1. Mn₄Fe₅ (I4/mmm, no. 139): r2SCAN meta-GGA maximum local magnetic moment 3.53 μB, saturation magnetisation μ_0M_s 0.30 T, magnitude of the spin polarisation P at the Fermi energy 26 %, energy advantage of parallel spin alignment over the best alternative arrangement -57 meV per magnetic atom
2. MnAs (Fm3̄m, no. 225): r2SCAN meta-GGA maximum local magnetic moment 3.99 μB, saturation magnetisation μ_0M_s 1.30 T, magnitude of the spin polarisation P at the Fermi energy 64 %, energy advantage of parallel spin alignment over the best alternative arrangement 40 meV per magnetic atom [experiment: MnAs (P63/mmc): ordered moment 3.3 μB (for Mn, at 4 K, by neutron diffraction), saturation magnetisation 1.09 T (0 K)]
3. LiMg₂CoFeS₅ (P3m1, no. 156): r2SCAN meta-GGA maximum local magnetic moment 3.37 μB, saturation magnetisation μ_0M_s 0.00 T, magnitude of the spin polarisation P at the Fermi energy 0.00 %, energy advantage of parallel spin alignment over the best alternative arrangement -130 meV per magnetic atom
4. CrTeI (P3m1, no. 156): r2SCAN+rVV10 (remark: the magnetic order is undecided) maximum local magnetic moment 3.20 μB, saturation magnetisation μ_0M_s 0.39 T, energy advantage of parallel spin alignment over the best alternative arrangement 0.0 meV per magnetic atom
5. V₃AlBi (Pm, no. 6): r2SCAN+rVV10 maximum local magnetic moment 2.07 μB, saturation magnetisation μ_0M_s 0.00 T, magnitude of the spin polarisation P at the Fermi energy 0.00 %
6. CsRbRuO₄ (Pnma, no. 62): r2SCAN meta-GGA (remark: the magnetic order is undecided) maximum local magnetic moment 0.80 μB, saturation magnetisation μ_0M_s 0.16 T, energy advantage of parallel spin alignment over the best alternative arrangement -3.3 meV per magnetic atom
7. Y2Ge (Amm2): r2SCAN meta-GGA maximum local magnetic moment 0.19 μB, saturation magnetisation μ_0M_s 0.08 T, magnitude of the spin polarisation P at the Fermi energy 19 %, energy advantage of parallel spin alignment over the best alternative arrangement 22 meV per magnetic atom
8. V₃(PO₄)₂ (Cmce, no. 64): r2SCAN+U maximum local magnetic moment 2.19 μB, saturation magnetisation μ_0M_s 0.00 T, energy advantage of parallel spin alignment over the best alternative arrangement -233 meV per magnetic atom
9. ilmenite-type NiMnO₃ (R3̄, no. 148): r2SCAN meta-GGA maximum local magnetic moment 2.43 μB, saturation magnetisation μ_0M_s 0.25 T, energy advantage of parallel spin alignment over the best alternative arrangement -115 meV per magnetic atom [experiment: ordered moment 2.2 μB (for Mn, neutron diffraction), saturation magnetisation 0.126 T (ilmenite, 298 K)]
10. Fe5AsN4 (I-4m2): r2SCAN+rVV10 maximum local magnetic moment 3.14 μB, saturation magnetisation μ_0M_s 0.00 T, magnitude of the spin polarisation P at the Fermi energy 0.00 %
11. VCr₂CoAs₃ (P3̄m1, no. 164): r2SCAN+rVV10 maximum local magnetic moment 3.14 μB, saturation magnetisation μ_0M_s 0.07 T, magnitude of the spin polarisation P at the Fermi energy 33 %, energy advantage of parallel spin alignment over the best alternative arrangement -129 meV per magnetic atom
12. CrGa₄Ge (Pnnm, no. 58): r2SCAN meta-GGA maximum local magnetic moment 2.31 μB, saturation magnetisation μ_0M_s 0.00 T, magnitude of the spin polarisation P at the Fermi energy 0.00 %, energy advantage of parallel spin alignment over the best alternative arrangement -95 meV per magnetic atom
13. Rh₃F₄ (R3, no. 146): r2SCAN meta-GGA (remark: the magnetic order is undecided) maximum local magnetic moment 1.55 μB, saturation magnetisation μ_0M_s 0.10 T, magnitude of the spin polarisation P at the Fermi energy 1 %, energy advantage of parallel spin alignment over the best alternative arrangement 0.0 meV per magnetic atom
14. Ti₂MoFe₆ (R3̄m, no. 166): DFT (PBEsol) (remark: the magnetic order is undecided) maximum local magnetic moment 1.38 μB, saturation magnetisation μ_0M_s 0.00 T, magnitude of the spin polarisation P at the Fermi energy 0.00 %, energy advantage of parallel spin alignment over the best alternative arrangement -9 meV per magnetic atom
15. Ti₆MnAs (Pm3̄, no. 200): r2SCAN meta-GGA maximum local magnetic moment 3.34 μB, saturation magnetisation μ_0M_s 0.11 T, magnitude of the spin polarisation P at the Fermi energy 3 %, energy advantage of parallel spin alignment over the best alternative arrangement 60 meV per magnetic atom
16. CaCr₆Sn (I4/mmm, no. 139): r2SCAN meta-GGA maximum local magnetic moment 3.47 μB, saturation magnetisation μ_0M_s 0.07 T, magnitude of the spin polarisation P at the Fermi energy 26 %